GGA-PBEsol run on Ho1 Tl3 (space group Pm-3m), (111) face, 10.8 Å thick film finished: net magnetization = 0.87 μB/atom
GGA-PBEsol run on Cr1 Na3 O4, thin (100)-oriented layer, about 10 Å thick, orientation given in the ordered crystal's axes, with selenium in place of the outermost oxygen finished: net magnetization = 0.12 μB/atom
r²SCAN run on Au2 Ho1 (space group I4/mmm) finished: net magnetization = 1.21 μB/atom
r2SCAN+D3(BJ)-ATM run on V1 W1 (space group Cmmm), (100) face, 7.7 Å thick film (remark: doubtful) finished: net magnetization = 0.45 μB/atom
GGA-PBEsol run on Co1 Fe2 Ni4 (space group I4/mmm), (110) face, 5.2 Å thick film finished: net magnetization = 1.44 μB/atom
GGA-PBEsol run on Mn4 Pb3 Sc4 Si1 (space group I4mm) finished: net magnetization = 0.77 μB/atom
GGA-PBEsol run on Al4 Fe5 Si1 (space group P4/mmm), (101) face, 11.0 Å thick film finished: net magnetization = 0.44 μB/atom
PBEsol+SOC run on Cs1 Hf1 Te5 U1 (space group Pmma) finished: net magnetization = 0.18 μB/atom
WC run on Co2 Ni5 Pt2 (space group C2/m), (100) face, 10.2 Å thick film finished: net magnetization = 0.91 μB/atom
HSE run on FePd2Cu, (100) film, about 8 Å thick ({110} on the underlying tetragonal axes) (remark: doubtful: the cells may be in different spin or electronic states, so their differences needn't come from the stated change) finished: net magnetization = 0.98 μB/atom
HISS run on Co, thin (0001)-oriented layer, approx. thickness 10 Å, Ir instead of the outermost Co finished: net magnetization = 1.22 μB/atom
GGA-PBEsol run on VRh8, (100) film, about 8 Å thick ({110} on the underlying cubic axes), with Co for the outermost Rh (remark: doubtful) finished: net magnetization = 0.75 μB/atom
r²SCAN run on Cr6 Ge6 Zr1 (space group P6/mmm), (10-11) face, 7.6 Å thick film (remark: doubtful) finished: net magnetization = 0.57 μB/atom
WC run on Heusler Co2MnGa finished: net magnetization = 1.02 μB/atom; vs measured: saturation moment per atom 0.975 μB (L2_1 full Heusler, single crystal, 50 K, vibrating sample magnetometry)
r²SCAN run on Ag1 Co1 Cu4 (space group P4mm), (110) face, 5.5 Å thick film finished: net magnetization = 0.31 μB/atom
GGA-PBEsol run on Fe1 O6 Sb2 (space group P42/mnm) finished: net magnetization = 0.47 μB/atom
HSE run on Co4 Ni1 Pt1 (space group P6/mmm) (remark: doubtful: the cells may be in different spin or electronic states, so their differences needn't come from the stated change) finished: net magnetization = 1.52 μB/atom
GGA-PBEsol run on Co2PtCu4 (space group P1) finished: net magnetization = 0.48 μB/atom
GGA-PBEsol run on As1 Cr1 Te1 (space group Pca21), (100) face, 9.4 Å thick film finished: net magnetization = 1.00 μB/atom
HSE run on Ga2 Mn2 Si1, thin (0001)-oriented layer, about 10 Å thick, orientation given in the ordered crystal's axes, with lead in place of the outermost gallium finished: net magnetization = 1.25 μB/atom
r2SCAN+rVV10 run on Ag1 Ni1 Pt4 (space group P4/mmm) finished: net magnetization = 0.31 μB/atom
r2SCAN+D3(BJ)-ATM run on Hf1 O11 Sr4 Ti3 (space group Pm) finished: net magnetization = 0.10 μB/atom
r²SCAN run on L21 GdPd2In, (110) face, 7.1 Å thick film finished: net magnetization = 1.83 μB/atom
HSE run on Fe3 Mn1 Te4 (space group P-43m) (remark: not the ground state) finished: net magnetization = 1.38 μB/atom
r2SCAN+D3(BJ)-ATM run on Mg2TiAu3 (space group P4/mmm), (101) surface, 9.1 Å film finished: net magnetization = 0.20 μB/atom
GGA-PBEsol run on alpha-Sr2VO4 (space group I4/mmm), (100) face, 5.7 Å thick film finished: net magnetization = 0.09 μB/atom
HSE run on Al5 Co1 Mn4 (space group P4/mmm), (110) face, 7.8 Å thick film finished: net magnetization = 1.59 μB/atom
r2SCAN+rVV10 run on B1 Mn1 (space group Cmcm), (001) face, 17.6 Å thick film finished: net magnetization = 1.09 μB/atom
r²SCAN run on Cu1 F6 Mg1 Na1 (space group P312), (11-20) face, 10.3 Å thick film (remark: doubtful: the run may have ended in a false, metastable or unconverged electronic or spin state) finished: net magnetization = 0.11 μB/atom
GGA-PBEsol run on FeVO4-IV (remark: not the ground state) finished: net magnetization = 0.82 μB/atom
N12 run on Co2 Pt1 (space group I41/amd) finished: net magnetization = 1.24 μB/atom
GGA-PBEsol run on Co3 Fe1 Ga2 (space group P4/mmm), (101) face, 5.4 Å thick film finished: net magnetization = 0.89 μB/atom